DFT results

Calculations on CoBO3 [#15] with r2SCAN yield an atomic volume of 7.4 A^3/atom.
Calculations on PbB2O3F2 [#31] with r2SCAN+rVV10 yield an atomic volume of 10.0 A^3/atom.
Calculations on CrMnK3O8 [#160] with r2SCAN yield an atomic volume of 15.6 A^3/atom.
Calculations on KO3 [#44] with HSE06 yield an atomic volume of 19.2 A^3/atom. Experimentally, KO3 (I4/mcm) has a volume of 16.64 Å³/atom (253 K, diffraction).
Calculations on AuNaF4 [#54] with r2SCAN yield an atomic volume of 14.3 A^3/atom. In experiments on AuNaF4 (I4/mcm), the volume is 13.90 Å³/atom (diffraction).
Calculations on K4CdAs2 [R-3m] with r2SCAN yield an atomic volume of 38.5 A^3/atom. Measurements on K4CdAs2 (R-3m) find a volume of 38.42 Å³/atom (diffraction).
With PBE, we obtain for Y4Gd2O9 [#12] an atomic volume of 14.2 A^3/atom.
With r2SCAN, we obtain for CuKF4 [#12] an atomic volume of 14.4 A^3/atom.
With r2SCAN+U+rVV10, we obtain for MoVCl6 [#22] an atomic volume of 23.9 A^3/atom.
With r2SCAN+U, we obtain for CrMgRb2F6 [#36] an atomic volume of 14.2 A^3/atom.
Calculations on K2Ag2TiS4 [P42/mcm] with r2SCAN yield an atomic volume of 25.3 A^3/atom.
With PBE, we obtain for AsSeI [P21/m] an atomic volume of 34.8 A^3/atom. Measurements on AsSeI (P21/c) find a volume of 30.09 Å³/atom (diffraction).
Calculations on VTcCl6 [P-31m] with r2SCAN+U yield an atomic volume of 27.3 A^3/atom.
Calculations on Cr2BeO7 [#80] with r2SCAN+U yield an atomic volume of 27.2 A^3/atom.
With HSE06+D3, we obtain for BaHfSe3 [P63/mmc] an atomic volume of 26.9 A^3/atom.
With r2SCAN, we obtain for LiMn5Au3 [Amm2] an atomic volume of 15.6 A^3/atom.